SrMg2Hg2 (I4/mmm), +2.4% biaxial strain in the (100) plane by HSE06 → atomic volume 26.9 A^3/atom
NbPtCu4 (F-43m) by PBEsol → formation energy -0.17 eV atom⁻¹
SrTa2O6 (C2/m), +0.5% biaxial strain in the (100) plane by r2SCAN → electron effective mass m* 1.16 m_e
MgSbTe2Br (C2/m) by mBEEF → hole effective mass (harmonic mean over directions) 0.577 m_e
Sc2InS (R-3m), -1.5% uniaxial strain along [1-100] by r2SCAN+D3(BJ)-ATM → DOS near E_F (about ±0.2 eV) 0.481 states/eV per atom, ⟨v_F⟩ 4.157 10⁵ m/s, elastic strain energy 1.394 meV atom⁻¹, longitudinal stress in uniaxial tension (+) or compression (−) -1.533 GPa
VAu2 (Cmcm), -1.5% biaxial strain in the (001) plane, other dimensions held by HSE06 → net magnetic moment μ 0.00 μB per atom
Mo7Co (R-3m) by PBEsol (remark: not the ground state; without LO-TO splitting) → highest optical phonon frequency at Γ 238 1/cm
RuMn (P4/mmm) by PBEsol → ρ_calc 10.60 g cm⁻³, average nearest-neighbor distance 2.574 angstrom, lattice parameter a 2.609 angstrom, c 3.592 angstrom, ⟨d_NN⟩ (Ru site, 12-fold coordination) 2.586 angstrom
SnSbSe2 (P21/m) by r2SCAN → shortest bond length from Sn to its first coordination sphere 2.737 angstrom, maximum distance from Sn to its first-shell neighbors 3.312 angstrom
BaYCuNiO5 (P4mm) by PBEsol → atomic volume 11.9 A^3/atom
CeRu2As2 (I4/mmm) by LDA → DOS near E_F (about ±0.2 eV) 1.340 states/eV per atom, degree of spin polarisation around E_F 24.10 %, largest on-site spin moment 0.229 μ_B
HfPd (P4/nmm), -1.5% biaxial strain in the (110) plane by r2SCAN → lattice strain perpendicular to the (110) planes 1.106 %
V3PO7 (R3m), spins up-up-down by LDA+U → calculated E_gap 1.44 eV
Y4Sc3 (I4/mmm) by PET-OMat-S (machine-learned potential) → formation energy 0.06 eV atom⁻¹
PdCo2PtGe2 (Amm2) by vdW-DF2 → net magnetic moment μ 0.00 μB per atom
KClF6 (R-3m), +1.6% biaxial strain in the (11-20) plane by HSE06 → atomic volume 16.1 A^3/atom
PbGe14Si (P3m1) by GFN1-xTB (tight binding) → atomic volume 25.1 A^3/atom
Sr3Al2Ge2 (Immm), -2.25% biaxial strain in the (100) plane by r2SCAN → DOS near E_F (about ±0.2 eV) 0.270 states/eV per atom, elastic strain energy 9.988 meV atom⁻¹, direction-averaged in-plane stress σ_ip (positive for tension) -2.485 GPa
IrCo2Cu2Al (Imm2), at 6 GPa by PBEsol → atomic volume 11.8 A^3/atom
Ni6CoSi7 (P4/mmm), -0.5% biaxial strain in the (100) plane by PBEsol → calculated E_gap 0.00 eV
COSe (R3m), +4.5% biaxial strain in the (10-10) plane, other dimensions held by rVV10 (remark: doubtful) → hole effective mass (harmonic mean over directions) 2.231 m_e
NbMoTi6 (P4/mmm) by r2SCAN (remark: doubtful: the cell is unstable against strain in DFT) → Voigt–Reuss–Hill shear modulus 19.00 GPa, E_VRH 54.47 GPa, C11 145.7 GPa, C12 142.9 GPa, C13 109.5 GPa, C33 212.1 GPa
MgZrRuRh (P4/nmm) by BEEF-vdW (remark: doubtful: it includes the strain energy of another functional's geometry) → energy per atom referenced to the F-43m atomic arrangement -0.201 meV atom⁻¹
CuNbO3 (P21/c) by r2SCAN → calculated smallest direct gap 0.938 eV [lab value: CuNbO3 (C2/m): smallest direct gap 2.09 eV (powder, diffuse reflectance)]